DFT results

Crystal & Space group & Case & Theory & Remark & Result & experiment \\
\hline
cesium tin bromide & No. 36 & - & r2SCAN+rVV10 & - & mean atomic volume 38.7 Å³ per atom & - \\
Cs$_{2}$Pb$_{2}$Sn$_{2}$O$_{7}$ & No. 164 & - & r2SCAN+rVV10 & - & quadrupolar splitting (QS) of tin-119 0.91 mm/s & - \\
antiperovskite Sr$_{3}$SbN & - & - & r2SCAN+rVV10 & - & calculated density 4.81 g/cm³; signed distance to the hull of all other phases (positive above) -105 meV atom⁻¹; cohesion energy 3.85 eV atom⁻¹ & - \\
potassium cuprate(III) & No. 63 & - & r2SCAN+rVV10 & - & mean atomic volume 16.8 Å³ per atom & volume 17.33 Å³/atom (diffraction) \\
ThGeH & Cmcm & - & DFT (r2SCAN) & - & formation enthalpy -0.71 eV atom⁻¹ & - \\
rocksalt gallium telluride & No. 225 & - & anisotropic Eliashberg theory in PBEsol & - & T$_{c}$ (aniso. Eliashberg) 1.9 K & - \\
InSn2Br5 & I4/mcm & - & DFT (r2SCAN) & - & electron density-of-states effective mass 1.16 m_e; minimum directional electron effective mass 0.34 m_e; splitting between the lowest and next conduction bands at the conduction band minimum 0.85 eV; m*$_{DOS}$,h 3.03 m_e; m$_{h}$* along the lightest direction 0.93 m_e; hole effective mass in the heaviest direction 1.11 m_e & - \\
CaPd2Sn & Fm-3m & - & DFT-PBE & - & net magnetization 0.00 μB/atom & - \\
rubidium aluminate & No. 227 & - & DFT (r2SCAN) & - & calculated density 3.71 g/cm³; signed distance to the hull of all other phases (positive above) 21 meV atom⁻¹; cohesion energy 5.27 eV atom⁻¹ & - \\
Sr$_{4}$Zr$_{3}$(CN$_{2}$)$_{10}$ & No. 18 & - & hybrid DFT (HSE06) & - & calculated E$_{g}$ 3.98 eV & - \\
sodium carbonate & No. 59 & - & DFT (r2SCAN) & - & calculated density 2.25 g/cm³; signed distance to the hull of all other phases (positive above) 20 meV atom⁻¹; cohesion energy 4.91 eV atom⁻¹ & Na2CO3 (C2/m): density 2.533 g/cm³, cohesive energy 2809.5 kJ/mol, or 4.8531 eV per atom (enthalpy of atomisation at 298.15 K) \\
LiAsSe2 & Cc & - & DFT (r2SCAN) & - & total (electronic + ionic) dielectric constant 15.4 & - \\
LuNiSi$_{2}$ & No. 63 & - & DFT (r2SCAN) & - & hyperbolic bandwidth 0.00 eV; C* 4; L* value 75; a* (+ red, − green) -3; b* 2; minimum principal-axis plasma energy ħω_p,min 4.02 eV & - \\
Zr$_{2}$Nb$_{3}$ & No. 139 & wavelength: 633, thickness: 10 & PBE, from the optical spectrum & - & free-carrier plasma energy 6.16 eV & - \\
Ca3Ga2Ge & Cmcm & - & r2SCAN+rVV10 & - & hyperbolic bandwidth 0.17 eV; C* 1; L* value 73; a* (+ red, − green) 0.00; b* 1; minimum principal-axis plasma energy ħω_p,min 2.02 eV & - \\
Al1 Sc1 Se3 & Pm, monoclinic & - & DFT (r2SCAN) & - & electronic part of the relative permittivity (ε$_{el}$) 6.22 & - \\
AgWO$_{3}$(OH)·H$_{2}$O & No. 4 & - & hybrid DFT (HSE06) & - & calculated E$_{g}$^dir 3.20 eV & - \\
zinc germanium nitride & No. 26 & - & DFT (r2SCAN) & - & formation enthalpy -0.31 eV atom⁻¹ & - \\
LiCo$_{2}$P$_{2}$ & No. 139 & - & DFT (r2SCAN) & - & calculated density 5.06 g/cm³; signed distance to the hull of all other phases (positive above) -11 meV atom⁻¹; cohesion energy 4.18 eV atom⁻¹; total density of states (TDOS) at E$_{F}$ 0.43 per eV per atom & - \\
Rb$_{2}$Cu$_{2}$SiSe$_{4}$ & No. 21 & - & r2SCAN+rVV10 & - & mean atomic volume 25.6 Å³ per atom & - \\
Ca$_{4}$Bi$_{2}$O & No. 139 & - & hybrid DFT (HSE06) & - & calculated E$_{g}$^dir 1.74 eV & - \\
bismuth monoxide & No. 164 & - & r2SCAN+rVV10 & - & net magnetization 0.00 μB/atom & - \\
RbCu$_{4}$S$_{3}$ & No. 123 & - & DFT (r2SCAN) & - & r2SCAN plasma frequency 2.14 eV; electrical resistivity of a square nanowire 8 nm wide at 300 K (r2SCAN) 85.0 μΩ·cm; ρ$_{ph}$(77 K) from Ziman's formula with r2SCAN 16.90 μΩ·cm; phonon-limited temperature coefficient of resistivity α (r2SCAN, 300 K) 0.352 % per K; r2SCAN Drude scattering time τ at 300 K 12.4 fs; ρ$_{max}$/ρ$_{min}$ over crystal directions 8.64 & - \\
Rh$_{2}$TiSn & No. 225 & - & DFT (r2SCAN) & the magnetic order is undecided & net magnetization 0.25 μB/atom & - \\